r²SCAN+rVV10 predicts that MnSn4 (space group I4/mmm) has a volume of 25 Å³/atom. r²SCAN+U gives CuFe₂O₁₂V₃ (space group P1̄) a volume of 13 Å³/atom. r2SCAN gives CoGaSn (space group Pnma) a volume of 17 Å³/atom. r2SCAN gives Cd2MnTe3 (space group I-4m2) a volume of 34 Å³/atom. r2SCAN gives GeMg₃Rh₃ (space group R3̄m) a volume of 16 Å³/atom. r2SCAN predicts that tetragonal dimagnesium cobalt pentahydride has a volume of 8 Å³/atom. r2SCAN predicts that Al₂CaGe₂O₈ (space group P3̄) has a volume of 14 Å³/atom. r²SCAN+U predicts that SrMnO3 (space group Pm-3m) has a volume of 11 Å³/atom. As measured, SrMnO3 (P63/mmc) has a volume of 11.64 Å³/atom (diffraction). r2SCAN predicts that CFe₂Gd₂P₂ (space group C2/m) has a volume of 16 Å³/atom. r²SCAN+rVV10 gives Al₁₀MgO₁₆ (space group R3m) a volume of 9 Å³/atom. r²SCAN+rVV10 predicts that arsenic(V) fluoride (AsF₅) (space group P6₃/mmc) has a volume of 14 Å³/atom. In experiments on AsF5 (P63/mmc), the volume is 15.42 Å³/atom (diffraction). r2SCAN gives Cd₃Sm₄ (space group R3̄) a volume of 28 Å³/atom. r2SCAN predicts that MgTi4Fe3Co2 (space group R-3m) (no spin) has a volume of 13 Å³/atom. r2SCAN gives bilayer calcium ruthenate (Ca₃Ru₂O₇) (space group Cmc2₁) a volume of 12 Å³/atom. optB86b-vdW predicts that GeIn₂Se₄ (space group C2/m) has a volume of 25 Å³/atom. PBEsol predicts that C₆Cr₂₃ (space group Fm3̄m) has a volume of 10 Å³/atom. Experiment gives C6Cr23 (Fm-3m) a volume of 10.41 Å³/atom (diffraction).